compound & space group & system & functional & remark & result & experiment \\
\hline
InGaBAs3 & P3m1 & - & SevenNet-l3i5 (machine-learned potential) & - & elastic constant C44 19.95 GPa & - \\
fcc Fe & Fm-3m & - & DFT-LDA & not the ground state & net magnetic moment 0.0 μB per atom & Fe (fcc, Fm-3m): saturation moment per atom = 2.5 μB (film, metastable fcc, epitaxial, high-spin, lattice constant 3.65 A) \\
AuInCl$_4$ & C2/m & at 1 GPa & PET-OMat-S+D3(BJ) (machine-learned potential) & - & volume 25 Å³ per atom & - \\
LiY$_3$Pd$_2$Mg$_2$ & R$\bar{3}$m & - & DFT (PBE) & - & formation energy -0.3 eV per atom & - \\
Sb$_2$Se$_2$Te & R$\bar{3}$m & +2% biaxial strain in the (0001) plane & PBE+D4 & without LO-TO splitting & highest zone-center phonon frequency 185 cm⁻¹ & - \\
CdSbSnI & Pmmn & on the lattice of CdSbSnBr & DFT (PBEsol) & - & mean distance to the nearest neighbour 3.011 Å; mean distance from the I site to its 4 nearest neighbours 3.212 Å & - \\
GaAl$_3$S$_4$ & I$\bar{4}$2m & - & r2SCAN meta-GGA & - & density of states within about 0.2 eV of the Fermi level 0.052 states/eV per atom & - \\
Al$_6$P$_5$As & P3m1 & - & PBE+D3 & - & hole mass (harmonic mean over directions) 0.386 m_e & - \\
wurtzite AlSb & - & +0.8% biaxial strain in the (0001) plane & DFT (PBEsol) & doubtful & mean electronic relative permittivity 11.84; long-wavelength refractive index (mean over directions) 3.441 & unstrained AlSb (F-43m): electronic permittivity = 10.2 (optical dielectric constant), refractive index = 3.1 (at 10000 nm, 300 K, transmission and reflectance) \\
Al$_2$PAs & R3m & - & PBE+D4 & - & calculated smallest direct gap 2.225 eV & - \\
Na$_2$ZnSiO$_4$ & Pc & - & HSE06@PBE & - & calculated band gap 5.1 eV & - \\
SnWO$_5$ & C2 & - & DFT (PBEsol) & - & mean electron effective mass 1.22 electron masses & - \\
Ti$_2$VWMn$_4$ & R$\bar{3}$m & - & AM05 & doubtful: it includes the strain energy of another functional's geometry & formation energy -0.3 eV per atom & - \\
Sb$_2$Te$_3$ & - & isolated sheet & HSE06 hybrid DFT & doubtful & calculated smallest direct gap 1.287 eV & - \\
HfSn$_3$S$_7$Se & Pm & +2% uniaxial strain along [100], other dimensions held & PBE+D3(BJ) & - & energy relative to the unstrained cell 3.082 meV/atom; uniaxial stress, positive in tension 2.204 GPa & - \\
SiO$_2$ & C2 & - & DFT-LDA & - & volume 17 Å³ per atom & SiO2 (P3221): volume = 12.56 Å³/atom (298 K, diffraction) \\
TiMo$_2$NbO$_8$ & C2/m & - & PET-OMat-S (machine-learned potential) & not the ground state & volume 12 Å³ per atom & - \\
AuAg$_2$Sn$_3$ & Fmm2 & - & DFT (PBEsol) & - & volume 21 Å³ per atom & - \\
Sn2OF2 & C2/m & +1.6% biaxial strain in the (100) plane & HSE06 hybrid DFT & - & calculated smallest direct gap 3.517 eV & - \\
NaPS3 & C2/m & - & DFT (PBE) & - & density 1.980 g/cm³; mean distance to the nearest neighbour 2.210 Å; lattice constant a 11.49 Å; lattice constant b 8.048 Å; lattice constant c 6.688 Å; β of the conventional cell 125.5 ° & - \\
CaMgF$_4$ & Cmc2$_1$ & at 16 GPa & DFT (PBE) & - & lattice constant a 3.754 Å; lattice constant b 13.53 Å; lattice constant c 5.146 Å; density 3.567 g/cm³; mean distance to the nearest neighbour 1.949 Å; shortest distance from Mg to its first shell of neighbours 1.876 Å & - \\
cubic perovskite KNiF$_3$ & - & -0.8% biaxial strain in the (001) plane & CHGNet 0.3.0+D3(BJ) (machine-learned potential) & - & volume 13 Å³ per atom & - \\
Y$_2$Ti$_2$O$_5$Se$_2$ & I4/mmm & at 4 GPa & DFT (PBEsol) & - & volume 15 Å³ per atom & - \\
Ba$_2$OS & R$\bar{3}$m & +2% biaxial strain in the (0001) plane, other dimensions held & HSE06@PBE & - & calculated band gap 3.2 eV & - \\
CaCd$_2$P$_2$ & P$\bar{3}$m1 & +1% biaxial strain in the (0001) plane & PBE+D3 & - & mean electron effective mass 0.11 electron masses & - \\
Y$_2$Sc$_2$AlIn$_3$N$_8$ & P2 & -1.5% uniaxial strain along [001] & B3LYP & - & calculated smallest direct gap 2.489 eV & - \\
TiTa$_2$NbN$_4$ & P2/m & - & DFT (PBE) & - & volume 10 Å³ per atom & - \\
SiSn & P-6m2 & - & DFT (PBE) & - & volume 28 Å³ per atom & - \\
B2 ZrRu & Pm$\bar{3}$m & +1.2% biaxial strain in the (001) plane & DFT (PBEsol) & - & volume 17 Å³ per atom & unstrained ZrRu (Pm-3m): volume = 17.16 Å³/atom (diffraction) \\
Sr$_3$SnTi$_2$O$_9$ & P4/mmm & - & SevenNet-l3i5 (machine-learned potential) & - & lowest optical phonon at the zone centre (negative if imaginary) -178.4 cm⁻¹ & - \\
WSiO4 & P-421m & - & CHGNet 0.3.0 (machine-learned potential) & - & shear modulus (Hill average) 78.75 GPa; Young's modulus (Hill average) 211.5 GPa; elastic constant C11 269.8 GPa; elastic constant C12 197.9 GPa; elastic constant C13 165.3 GPa; elastic constant C33 452.1 GPa & - \\
AlN & P6$_3$/mmc & +1.5% uniaxial strain along [11-20] & DFT (PBEsol) & - & volume 9 Å³ per atom & unstrained AlN (P63mc): volume = 10.43 Å³/atom (diffraction) \\